| crystal | symmetry | system | functional | remark | net spin moment [μB per atom] | measured |
|---|---|---|---|---|---|---|
| CoIn2 | Fddd | (010) surface plane, 7.0 Å film | GGA-PBEsol | - | 0.32 | - |
| scheelite-type UGeO4 | - | - | PBEsol+SOC | - | 0.28 | - |
| V2MnBr6 | C2/m | - | rVV10 | not the ground state | 1.22 | - |
| AgMnO2 | C2/m | (100) surface plane, 10.7 Å film | r2SCAN+rVV10 | not the ground state | 1.00 | - |
| CoPtCu | P4mm | (110) surface plane, 5.7 Å film | HSE | - | 0.84 | - |
| VSnO4 | I41md | - | BEEF-vdW | - | 0.17 | - |
| orthorhombic GdTiO3 | - | - | GGA-PBEsol | doubtful | 1.20 | saturation moment per atom = 1.2 μB (single crystal, magnetometry) |
| V2Mn3Al | P4/mmm | - | r²SCAN | doubtful | 0.69 | - |
| Fe3Co5Pt | Imm2 | - | r²SCAN | - | 2.01 | - |
| TaFeSi | Pnma | (100) surface, 6.1 Å film | PBEsol+SOC | doubtful: the result may owe much to the strain of another method's geometry | 0.28 | - |
| Ru5Co2 | R-3m | (11-20) surface, 5.3 Å film | r²SCAN | - | 0.54 | - |
| RhCo2Pt | I-4m2 | (100) surface plane, 3.7 Å film | r²SCAN | - | 1.49 | - |
| Fe5Si | P4/mmm | (110) surface plane, 7.9 Å film | HSEsol | - | 2.31 | - |
| TaWO4 | - | (100) slab, about 8 Å thick ({001} on the underlying tetragonal axes), with Ru for the outermost Ta | r²SCAN | - | 0.00 | - |
| Ir2Co5 | C2/m | - | GGA-PBEsol | doubtful: two programs disagree under PBEsol | 0.61 | - |
| Ni3Fe | R-3m | (11-20) surface plane, 6.2 Å film | HSE12s | doubtful: the run may have ended in a false, metastable or unconverged electronic or spin state | 1.52 | - |
| MoMn2Al | Fm-3m | (110) surface plane, 4.1 Å film | GGA-PBEsol | doubtful | 0.78 | - |
| CsMnBr3 | P63/mmc | - | Hartree-Fock | not the ground state | 1.00 | - |
| Hf3MnN | Cmcm | (110) surface, 6.2 Å film | r²SCAN | doubtful | 0.24 | - |
| FeCu2Al4 | R-3m | (0001) surface plane, 19.7 Å film | PBEsol+SOC | - | 0.07 | - |
| YIr2O6 | P-31m | (11-20) surface, 5.2 Å film | GGA-PBEsol | not the ground state | 0.08 | - |
| NpAsS | P4/nmm | - | HISS | - | 1.29 | - |
| HfTiNiSi3 | Amm2 | (010) surface plane, 3.7 Å film | GGA-PBEsol | - | 0.30 | - |
| V3S4 | C2/m | - | TPSS | - | 0.28 | - |
| RbMgMnCl6 | C2 | (100) surface, 6.5 Å film | r2SCAN+rVV10 | - | 0.44 | - |
| Mn2SnF6 | P-31m | (11-20) surface plane, 5.5 Å film | HSE03 | - | 1.11 | - |
| CsVI3 | P63/mmc | (10-10) surface, 20.7 Å film | HSE | not the ground state | 0.60 | - |
| V4Rh5 | I4/mmm | (110) surface plane, 11.3 Å film | r²SCAN | - | 0.47 | - |
| Cr2Ag2SbS6 | C2/m | (010) surface plane, 10.7 Å film | DFT-LDA | - | 0.45 | - |
| CeSi | Pnma | - | MS0 | - | 0.63 | saturation moment per atom = 0.875 μB (orthorhombic FeB-type, single crystal) |
| Heusler TiCo2Si | - | (110) surface plane, 4.0 Å film | GGA-PBEsol | doubtful | 0.00 | - |
| Sc2CuS2Te2O14 | P-1 | - | HSE | - | 0.05 | - |